Simulation summary

K$_2$SnCl$_4$·H$_2$O (Pnma) | r2SCAN+rVV10 | formation energy from the elements -1.59 eV per atom
Ni$_3$Sb$_2$Se (Cmcm) | r2SCAN+rVV10 | magnetic moment per atom 0.00 μB/atom
K$_2$MoO$_4$ (dipotassium molybdate) (Fd$\bar{3}$m) | HSE | calculated band-gap energy 6.14 eV
SrAl$_2$C$_2$ (strontium aluminum carbide) (Pnma) | r²SCAN | volumetric mass density 4.05 g/cc | signed distance to the hull of all other phases (positive above) 87 meV/atom | crystal binding energy relative to isolated atoms 4.98 eV per atom
Li4CaLaSbTe2Se (P3m1), neutral Se vacancy, Se-rich | r2SCAN+rVV10 | energy of formation 4.91 eV
Hf$_3$TiN$_2$ (hafnium titanium nitride) (Amm2), (010) facet | r²SCAN | specific surface energy 2.51 J m-2
O$_{41}$Ra$_{24}$Si$_8$ (I4/m), spin-paired calculation | r²SCAN | volumetric mass density 7.96 g/cc | crystal binding energy relative to isolated atoms 5.57 eV per atom
Nb2InC (R-3m) | GGA-PBEsol | magnetic moment per atom 0.00 μB/atom
Al4V2O9 (P-3c1) | HSE | maximum local moment m$_{max}$ 1.53 μ_B | μ$_{0M}$ 0.00 T | energy advantage of parallel spin alignment over the best alternative arrangement -2 meV per magnetic atom
Ni$_4$Zn$_2$AlGe (nickel zinc aluminum germanide) (I4/mmm), (312) facet, spin-paired calculation | r²SCAN | specific surface energy 1.63 J m-2
antifluorite dipotassium oxide | r²SCAN | volume 21.5 Å³/atom; vs observed: volume = 22.22 Å³/atom (diffraction)
CoZnGe (cobalt zinc germanide) (P4/nmm) | r²SCAN | modulus of rigidity (G) 60 GPa | modulus of elasticity in tension 156 GPa